Simulation summary

optB88-vdW gives MoHfN<sub>2</sub> (space group P-6m2) ((11-20) plane strained biaxially by +1.5%, remaining dimensions unchanged) a calculated band gap of 0.00 eV.
PBE gives an ultrathin sheet of ordered PbS<sub>0.5</sub>Se<sub>0.5</sub> a mean distance to the nearest neighbour of 2.760 Å, a height between the outermost atoms of 2.812 Å, a lattice constant a of 4.329 Å and a mean distance from the Pb site to its 3 nearest neighbours of 2.904 Å.
PBE gives double perovskite MoNiBa<sub>2</sub>O<sub>6</sub> (space group Fm-3m) (pressure: 4.5 GPa) a net magnetic moment of 0.20 μB per atom.
PBEsol predicts that BiLiCa (space group P4/nmm) has a density of 5.497 g/cm³, a mean distance to the nearest neighbour of 2.997 Å, a lattice constant a of 4.562 Å, a lattice constant c of 7.430 Å and a mean distance from the Ca site to its 9 nearest neighbours of 3.309 Å.
PBE+D3(BJ) gives SnPtS2Se2 (space group Pm) a formation energy of -0.44 eV per atom.
PBEsol gives LaZn2 (space group P6/mmm) (at 3 GPa) a density of states within about 0.2 eV of the Fermi level of 0.727 states/eV per atom and a mean Fermi velocity of 4.502 10⁵ m/s.
PBE predicts that ScZnAlO4 (space group R3m) (+1% biaxial strain in the (0001) plane) has a volume of 11.3 Å³ per atom.
PET-OMat-S (machine-learned potential) predicts that YScAl2N4 (space group P2/m) has a formation energy of -1.40 eV per atom.
PBE gives LiNiLa (space group P-62m) a volume of 20.8 Å³ per atom.
PET-MAD-S 1.6 (machine-learned potential) gives SnMgN<sub>2</sub> (space group P3m1) a bulk modulus of 126 GPa.
PBE0@PBE predicts that CdPbSe<sub>2</sub> (space group Pmn2<sub>1</sub>) has a calculated band gap of 1.69 eV.
PBEsol gives K6TaNbSe8 (space group R3) a mean electron effective mass of 1.09 electron masses.
SevenNet-0 (machine-learned potential) predicts that TaNbCo4 (space group P-6m2) (+2.4% biaxial strain in the (0001) plane) has an energy relative to the unstrained cell of 12.74 meV/atom and a mean in-plane stress, positive in tension of 6.434 GPa.
PBE+U predicts that FeP<sub>2</sub>F<sub>12</sub> (space group I-42d) has a lattice constant a of 7.382 Å and a lattice constant c of 14.86 Å.
CHGNet 0.3.0 (machine-learned potential) gives CoNiTe2 (space group P-3m1) (at 20 GPa) a volume of 15.6 Å³ per atom.
optB88-vdW predicts that WS3 (space group Pm-3m) (-1.2% biaxial strain in the (111) plane) has a volume of 25.5 Å³ per atom.
PBEsol predicts that Co2GeS2Se (space group P21) (-2.4% biaxial strain in the (010) plane) has a calculated band gap of 0.00 eV.
PET-OMat-S (machine-learned potential) gives Zn2GeSiN4 (space group Pc) a volume of 11.1 Å³ per atom.
PBEsol gives Fe2GeN4 (space group Fd-3m) a volume of 9.1 Å³ per atom.
HSE06@PBE predicts that CdIn2Se4 (space group I-42m) (-2.4% biaxial strain in the (001) plane) has a calculated smallest direct gap of 1.494 eV. Experiment gives unstrained CdIn2Se4 (P-42m) a smallest direct gap of 1.72 eV (photocurrent spectral response in a photoelectrochemical cell).
PBE predicts that HfOs (space group Pm-3m) (+2% biaxial strain in the (111) plane, other dimensions held) (remark: without LO-TO splitting) has a highest zone-center phonon frequency of 141 cm⁻¹.
PBE predicts that Y3SiN4Br (space group P-43m) (+1.5% shear strain between [110] and [001]) has an energy relative to the unstrained cell of 0.581 meV/atom and a shear stress of 0.769 GPa.
rev-vdW-DF2 gives Ge4S2SeTe (space group Pm) a volume of 23.5 Å³ per atom.
PBE predicts that Heusler GaCo<sub>2</sub>Mn (space group Fm-3m) has a net magnetic moment of 1.03 μB per atom. Experimentally, it has a saturation moment per atom of 1 μB (cubic Heusler).